When unstrained HgGa2Se4 (I-4) is measured, the band gap is 1.95 eV (single crystal, photoelectric measurements). At the r2SCAN level, defect chalcopyrite HgGa<sub>2</sub>Se<sub>4</sub> ((110) biaxial strain, ε = -1%) shows a calculated band gap of 1.36 eV. At the PBEsol level, WOS [#65] (+1% [100] uniaxial strain) shows a lattice constant a of 6.970 Å, a lattice constant b of 8.416 Å, a lattice constant c of 2.897 Å, a density of 9.063 g/cm³, a mean distance to the nearest neighbour of 2.124 Å and a shortest distance from S to its first shell of neighbours of 2.332 Å. According to r2SCAN+rVV10, SnWMoSe<sub>6</sub> [#156] (remark: doubtful: it includes the strain energy of another functional's geometry) has an energy of formation of -0.32 eV per atom. According to PBEsol, a sheet of CdPb5O6 (on the lattice of CdSn5O6) (remark: doubtful) has an electron affinity of 2.71 eV. According to PBE+U, TiCrO<sub>3</sub>F<sub>2</sub> [#63] has an energy of formation of -2.78 eV per atom. At the HSE06 level, half-Heusler TiPtSn [F-43m] (-3% biaxial strain in the (001) plane) shows a calculated band gap of 1.30 eV. Experimentally, unstrained WMoS4 (alloy, P63/mmc) has a band gap of 1.4 eV (photoluminescence at ambient conditions). According to B3LYP, WMoS4 [P-6m2] (+5.4% shear strain between [1-100] and [0001]) has a calculated band gap of 1.81 eV. According to PBEsol, Cs2NaAlCl6 [#225] has a volume of 26.6 Å³ per atom. At the PBE level, YSc4Al2N7 [I4mm] shows a volume of 11.4 Å³ per atom. At the PBEsol level, PVO4 [Cmmm] (on the lattice of PNbO4) shows a net moment of 0.22 μB per atom. At the r2SCAN level, TiTaSi<sub>4</sub> [#22] (+4.5% [100] uniaxial strain) shows a volume of 14.7 Å³ per atom. According to PBE, AgMnF3 [#221] (remark: not the ground state) has a net moment of 0.00 μB per atom.